- AlGaNSb (Pmc21): GGA-PBEsol crystallographic density D_x 5.301 g cm⁻³, mean nearest-neighbor separation 2.125 angstrom, unit-cell edge length a 3.635 angstrom, b 6.597 angstrom, c-axis lattice parameter 6.074 angstrom, average distance from the Sb site to its 4 nearest neighbors 2.661 angstrom
- ScYSi2O7 (C2), under biaxial strain of +1% in the (001) plane, other dimensions fixed: GGA-PBE computed band-gap energy 4.49 eV
- AlGa2N3 (P-3m1), on the lattice of AlSc2N3: GGA-PBE Debye temperature Θ_D from the average sound velocity 536.0 K
- HgCu3NiCo3 (P-6m2), at the lattice parameters of Co3NiCu3Zn: LAK net magnetic moment μ 0.72 μB per atom
- ordered In0.5Ga0.5Se, 2D sheet: GGA-PBE computed band-gap energy 1.42 eV
- HgLiC12 (P6/mmm): GGA-PBEsol electronic density of states near the Fermi level (within about 0.4 eV) 0.132 states/eV per atom, polycrystalline shear modulus in the Voigt-Reuss-Hill approximation 70.00 GPa, E_Hill 168.5 GPa, elastic modulus C11 667.0 GPa, elastic modulus C12 115.8 GPa, elastic modulus C13 -0.39 GPa
- CuY2S4 (I4/mmm): SevenNet-0 (machine-learned potential) lowest zone-center optical phonon frequency (negative if imaginary) -103.2 cm^-1
- ordered MoSe1.5Te0.5 (P3m1), biaxially strained by -1.5% in the (0001) plane: LDA CBM effective mass 0.46 m_e
- W3VCN3 (Cm), at the lattice parameters of TaW3CN3: GGA-PBEsol electronic density of states near the Fermi level (within about 0.2 eV) 0.695 states/eV per atom
- TaScSe2Te2 (P3m1), -2% strain applied along the [11-20] axis: PBE+D3(BJ) unit-cell edge length a 3.567 angstrom, c-axis lattice parameter 13.56 angstrom, crystallographic density D_x 7.212 g cm⁻³, mean nearest-neighbor separation 2.691 angstrom, distance from scandium to the closest atom in its first coordination shell 2.566 angstrom, distance from scandium to the furthest atom in its first coordination sphere 2.570 angstrom
- Sn6CuNi5 (P-3m1): LDA computed band-gap energy 0.00 eV
- ordered SnS0.5Se1.5 (P-3m1), ε = +2% along [1-100], all other strain components zero: GGA-PBE computed minimum vertical band gap 0.811 eV
- VO2(R): MACE-MPA-0 (machine-learned potential) volume 10.3 Å³ per atom [expt.: volume = 9.77 Å³/atom (diffraction)]
- 3C-SiC (F-43m), under biaxial strain of -3% in the (001) plane, other dimensions fixed: non-SCC DFTB (tight binding) (remark: without LO-TO splitting) highest optical phonon frequency at Γ 955 cm^-1 [expt.: unstrained SiC (3C (zinc blende), F-43m): highest zone-centre phonon = 797.5 cm⁻¹ (292 K, FTIR reflectance)]
- Ag2AuIrLu4 (R-3m), -3.6% strain applied along the [0001] axis: GGA-PBEsol electronic density of states near the Fermi level (within about 0.2 eV) 0.554 states/eV per atom, strain energy 12.54 meV/atom, axial stress under uniaxial loading (tensile positive) -5.695 GPa
- w-BN (P63mc), ε = +2% along [0001], all other strain components zero: GW (G₀W₀@LDA) computed band-gap energy 7.01 eV [expt.: unstrained BN (phase not stated): band gap = 6.4 eV (300 K, indirect)]
- WSiC2 (P63mc): GGA-PBEsol electronic density of states near the Fermi level (within about 0.2 eV) 0.369 states/eV per atom
- AlLi3 (I4/mmm): revTPSS electronic density of states near the Fermi level (within about 0.2 eV) 0.392 states/eV per atom, ⟨v_F⟩ 6.637 10⁵ m/s
- AlLiPCl (P63mc): GGA-PBEsol electronic density of states near the Fermi level (within about 0.2 eV) 0.412 states/eV per atom
- NaCl-type NaBr: PBE+D3 low-frequency dielectric constant 7.1 [expt.: static permittivity = 5.99 (bulk)]
- Ni4CoSi10 (R-3m), P = 3 GPa: GGA-PBE volume 13.1 Å³ per atom
- ferroelectric orthorhombic ZrO2: GGA-PBEsol crystallographic density D_x 6.118 g cm⁻³ [expt.: ZrO2 (phase not stated): density = 6.1 g/cm³ (structural zirconia ceramic)]
- BiKCl4, 2D sheet, at the lattice parameters of AgBiCl4: HSE06@PBE computed minimum vertical band gap 3.998 eV
- ThMoB4 (Cmmm): GGA-PBEsol electronic density of states near the Fermi level (within about 0.4 eV) 0.340 states/eV per atom, polycrystalline shear modulus in the Voigt-Reuss-Hill approximation 197.2 GPa, E_Hill 462.3 GPa, ν_H 0.172, longitudinal sound velocity v_l (polycrystalline) 7.341 km s⁻¹, transverse sound velocity v_t of the polycrystalline aggregate 4.619 km s⁻¹